DFT results

1. paraguanajuatite (Bi2Se3), +2% biaxial strain parallel to (0001): PET-OMat-S+D3(BJ) (machine-learned potential) strain energy 5.460 meV per atom, average in-plane stress (tensile positive) 1.502 GPa
2. pyrochlore Y2Mn2O7: vdW-DF-cx total magnetic moment per atom 0.55 μ_B/atom [measured: saturation moment per atom = 0.4818 μB (powder, 5 K, magnetization versus field)]